Simulation summary

With DFT (PBE), we obtain for trigonal SnSi2 (P3m1, No. 156) a lattice constant a of 4.099 Å, a lattice constant c of 20.65 Å, a density of 3.866 g/cm³, a mean distance to the nearest neighbour of 2.476 Å, a shortest distance from Si to its first shell of neighbours of 2.379 Å and a longest distance from Si to its first shell of neighbours of 2.634 Å.
With PBE+U, we obtain for orthorhombic VGd2B2 (Pnma, No. 62) a lattice constant a of 6.783 Å, a lattice constant b of 5.283 Å and a lattice constant c of 10.66 Å.
With DFT (PBE), we obtain for trigonal Fe4NbZr (P-3m1, No. 164) a lattice constant a of 4.891 Å and a lattice constant c of 8.001 Å.
Calculations on cubic NbAlPbLaO6 (F-43m, No. 216) with DFT (r2SCAN) yield a lattice constant a of 7.849 Å, a density of 7.721 g/cm³, a mean distance to the nearest neighbour of 2.088 Å, a shortest distance from Nb to its first shell of neighbours of 2.024 Å and a longest distance from Nb to its first shell of neighbours of 2.024 Å.
With DFT (PBEsol), we obtain for tetragonal MoCrO6 (P4/mmm, No. 123) (at 7.5 GPa) (remark: doubtful) a lattice constant a of 3.667 Å, a lattice constant c of 7.274 Å, a density of 4.141 g/cm³, a mean distance to the nearest neighbour of 1.807 Å and a mean distance from the Cr site to its 6 nearest neighbours of 1.810 Å.
Calculations on NbMoCN (C2) (-2% biaxial strain in the (001) plane) with DFT (PBEsol) yield a lattice constant a of 6.236 Å, a lattice constant b of 4.953 Å, a lattice constant c of 5.883 Å, a density of 8.773 g/cm³, a mean distance to the nearest neighbour of 2.151 Å and a shortest distance from C to its first shell of neighbours of 2.153 Å.
Calculations on monoclinic ordered Hf0.25Ti0.75O2 (P2/m, No. 10) (biaxially strained by -1.5% in the (100) plane) with DFT (LDA) yield a lattice constant a of 4.691 Å, a lattice constant b of 2.954 Å, a lattice constant c of 9.074 Å, a density of 5.944 g/cm³, a mean distance to the nearest neighbour of 1.946 Å and a shortest distance from O to its first shell of neighbours of 1.935 Å.
With DFT (PBEsol), we obtain for monoclinic Ge2Sb2Se2Te3 (Cm, No. 8) (biaxially strained by -0.75% in the (100) plane) a lattice constant a of 13.01 Å, a lattice constant b of 5.794 Å, a lattice constant c of 9.205 Å, a density of 6.216 g/cm³, a mean distance to the nearest neighbour of 2.739 Å and a shortest distance from Se to its first shell of neighbours of 2.532 Å.
Calculations on rosiaite-type CaSb2O6 (+2.25% uniaxial strain parallel to [1-100]) with DFT (PBEsol) yield a lattice constant a of 5.347 Å, a lattice constant c of 4.992 Å, a density of 5.182 g/cm³, a mean distance to the nearest neighbour of 2.046 Å, a shortest distance from Ca to its first shell of neighbours of 2.388 Å and a longest distance from Ca to its first shell of neighbours of 2.409 Å. Measurements on unstrained CaSb2O6 (P-31m) find a = 5.241, c = 5.022 Å.
Calculations on rhombohedral PbSrF4 (R-3m, No. 166) (biaxially strained by +1% in the (0001) plane) with DFT (PBE) yield a lattice constant a of 4.239 Å, a lattice constant c of 20.31 Å, a density of 5.845 g/cm³, a mean distance to the nearest neighbour of 2.549 Å, a shortest distance from Sr to its first shell of neighbours of 2.521 Å and a longest distance from Sr to its first shell of neighbours of 2.575 Å.
With DFT (r2SCAN), we obtain for Cd5HgS6 (Cm) a lattice constant a of 7.216 Å, a lattice constant b of 12.50 Å, a lattice constant c of 7.216 Å, a density of 5.168 g/cm³, a mean distance to the nearest neighbour of 2.548 Å and a β of the conventional cell of 109.5 °.
With DFT (PBEsol), we obtain for tetragonal NbHfO4 (P-4m2, No. 115) a lattice constant a of 3.541 Å, a lattice constant c of 5.044 Å, a density of 8.805 g/cm³, a mean distance to the nearest neighbour of 2.044 Å, a shortest distance from Hf to its first shell of neighbours of 2.054 Å and a longest distance from Hf to its first shell of neighbours of 2.334 Å.
With DFT (PBE), we obtain for monoclinic NiCoGeSi (P2_1/m, No. 11) (+0.75% uniaxial strain parallel to [001]) a lattice constant a of 5.233 Å, a lattice constant b of 3.289 Å, a lattice constant c of 5.967 Å, a density of 7.059 g/cm³, a mean distance to the nearest neighbour of 2.309 Å and a shortest distance from Si to its first shell of neighbours of 2.260 Å.
Calculations on rhombohedral ordered In0.5Al0.5As0.25Sb0.75 (R3m, No. 160) with DFT (LDA) yield a lattice constant a of 4.367 Å, a lattice constant c of 42.89 Å, a density of 5.090 g/cm³ and a mean distance to the nearest neighbour of 2.630 Å.
Calculations on zircon-type LuPO4 (I4_1/amd, No. 141) with DFT (PBEsol) yield a lattice constant a of 6.795 Å, a lattice constant c of 5.952 Å, a density of 6.524 g/cm³, a mean distance to the nearest neighbour of 1.665 Å, a shortest distance from O to its first shell of neighbours of 1.548 Å and a longest distance from O to its first shell of neighbours of 1.548 Å. In the lab, it shows a = 6.79, c = 5.956 Å (298 K, diffraction) and a density of 6.53 g/cm³.
Calculations on hexagonal SiS2 (P6_222, No. 180) with DFT (PBEsol) yield a lattice constant a of 6.262 Å, a lattice constant c of 6.900 Å, a density of 1.960 g/cm³ and a mean distance to the nearest neighbour of 2.143 Å. Experiment gives SiS2 (orthorhombic, Ibam) a density of 2.02 g/cm³.
Calculations on orthorhombic PdNi2TaTi2Ge3 (Amm2, No. 38) (biaxially strained by +1.5% in the (001) plane) with DFT (PBEsol) yield a lattice constant a of 3.764 Å, a lattice constant b of 10.89 Å, a lattice constant c of 6.342 Å, a density of 9.176 g/cm³, a mean distance to the nearest neighbour of 2.467 Å and a shortest distance from Ta to its first shell of neighbours of 2.569 Å.
Calculations on cubic ordered Cd0.75Zn0.25Se (P-43m, No. 215) with DFT (PBEsol) yield a lattice constant a of 5.961 Å, a density of 5.632 g/cm³ and a mean distance to the nearest neighbour of 2.521 Å.
Calculations on orthorhombic ordered Hf0.5Ti0.5O2 (Pmn2_1, No. 31) (at 4 GPa) with DFT (PBE) yield a lattice constant a of 3.105 Å, a lattice constant b of 9.420 Å, a lattice constant c of 4.702 Å, a density of 7.011 g/cm³, a mean distance to the nearest neighbour of 1.992 Å and a shortest distance from Ti to its first shell of neighbours of 1.938 Å. As measured, Hf0.5Ti0.5O2 (Pbcn) at ambient pressure has a density of 7.21 g/cm³.
With DFT (PBEsol), we obtain for Mg2Zn3O5 (R3m) a lattice constant a of 3.230 Å, a lattice constant c of 39.42 Å, a density of 4.543 g/cm³ and a mean distance to the nearest neighbour of 1.972 Å.
With DFT (PBE), we obtain for rhombohedral ordered CdSe0.5Te0.5 (R3m, No. 160) (biaxially strained by -1% in the (0001) plane) a lattice constant a of 4.488 Å, a lattice constant c of 22.38 Å, a density of 5.507 g/cm³, a mean distance to the nearest neighbour of 2.721 Å, a shortest distance from Te to its first shell of neighbours of 2.812 Å and a longest distance from Te to its first shell of neighbours of 2.859 Å.
With DFT (PBE), we obtain for rhombohedral MnCdSe2 (R-3m, No. 166) (-0.75% uniaxial strain parallel to [0001]) a lattice constant a of 3.950 Å, a lattice constant c of 19.33 Å, a density of 6.204 g/cm³, a mean distance to the nearest neighbour of 2.759 Å, a shortest distance from Se to its first shell of neighbours of 2.724 Å and a longest distance from Se to its first shell of neighbours of 2.864 Å.
Calculations on trigonal ordered ZnS0.5Se0.5 (P3m1, No. 156) (-1% uniaxial strain parallel to [0001]) with DFT (PBEsol) yield a lattice constant a of 3.895 Å, a lattice constant c of 18.90 Å, a density of 4.850 g/cm³, a mean distance to the nearest neighbour of 2.357 Å, a shortest distance from S to its first shell of neighbours of 2.308 Å and a longest distance from S to its first shell of neighbours of 2.357 Å.
Calculations on LaH2F (P6/mmm) (-1% uniaxial strain along [11-20]) with DFT (PBEsol) yield a lattice constant a of 4.137 Å, a lattice constant c of 4.612 Å, a density of 3.911 g/cm³, a mean distance to the nearest neighbour of 2.335 Å, a shortest distance from La to its first shell of neighbours of 2.306 Å and a longest distance from La to its first shell of neighbours of 2.388 Å.
Calculations on hcp Tl (at 4.5 GPa) with DFT (PBE) (remark: doubtful: the k-mesh, or the interpolation on it, may be too coarse) yield a lattice constant a of 3.448 Å, a lattice constant c of 5.355 Å, a mean distance to the nearest neighbour of 3.336 Å, a shortest distance from Tl to its first shell of neighbours of 3.336 Å and a longest distance from Tl to its first shell of neighbours of 3.448 Å. Experimentally, Tl (hcp, P63/mmc) at ambient pressure has a = 3.456, c = 5.53 Å (291 K, X-ray diffraction).
With DFT (PBE), we obtain for rhombohedral ordered Mg0.5Zn0.5O (R3m, No. 160) (biaxially strained by +0.8% in the (0001) plane) a lattice constant a of 3.297 Å, a lattice constant c of 15.82 Å, a density of 4.071 g/cm³, a mean distance to the nearest neighbour of 1.997 Å, a shortest distance from O to its first shell of neighbours of 1.995 Å and a longest distance from O to its first shell of neighbours of 2.020 Å.
With PBE+U, we obtain for cubic ZnPtGd4 (F-43m, No. 216) a lattice constant a of 13.73 Å.
With rev-vdW-DF2, we obtain for orthorhombic ordered PbS0.25Se0.5Te0.25 (Pmm2, No. 25) a lattice constant a of 4.395 Å, a lattice constant b of 12.41 Å, a lattice constant c of 4.427 Å, a density of 7.880 g/cm³, a mean distance to the nearest neighbour of 3.013 Å and a shortest distance from Pb to its first shell of neighbours of 2.931 Å.
With r²SCAN+rVV10, we obtain for rhombohedral NiPSe3 (R3, No. 146) a lattice constant a of 6.139 Å, a lattice constant c of 19.69 Å, a density of 5.063 g/cm³, a mean distance to the nearest neighbour of 2.269 Å, a shortest distance from Ni to its first shell of neighbours of 2.553 Å and a longest distance from Ni to its first shell of neighbours of 2.555 Å.
With DFT (PBE), we obtain for orthorhombic Al2Ti (Cmmm, No. 65) (biaxially strained by -2.4% in the (001) plane) a lattice constant a of 3.839 Å, a lattice constant b of 11.86 Å, a lattice constant c of 4.076 Å, a density of 3.643 g/cm³, a mean distance to the nearest neighbour of 2.688 Å and a shortest distance from Ti to its first shell of neighbours of 2.677 Å. When Al2Ti (Cmmm) is measured, a = 3.959, b = 12.094, c = 4.032 Å (diffraction, on the paper's own axes). When unstrained Al2Ti (I41/amd) is measured, the density is 3.512 g/cm³ (X-ray density).
Calculations on a sheet of PtSSe with DFT (PBEsol) yield a lattice constant a of 3.612 Å, a lattice constant b of 18.78 Å, a mean distance to the nearest neighbour of 2.414 Å, a height between the outermost atoms of 2.699 Å, a shortest distance from Se to its first shell of neighbours of 2.480 Å and a longest distance from Se to its first shell of neighbours of 2.508 Å.
Calculations on hexagonal NiK3Si2O7 (P6_3/mmc, No. 194) with PBE+U yield a lattice constant a of 5.638 Å and a lattice constant c of 13.90 Å.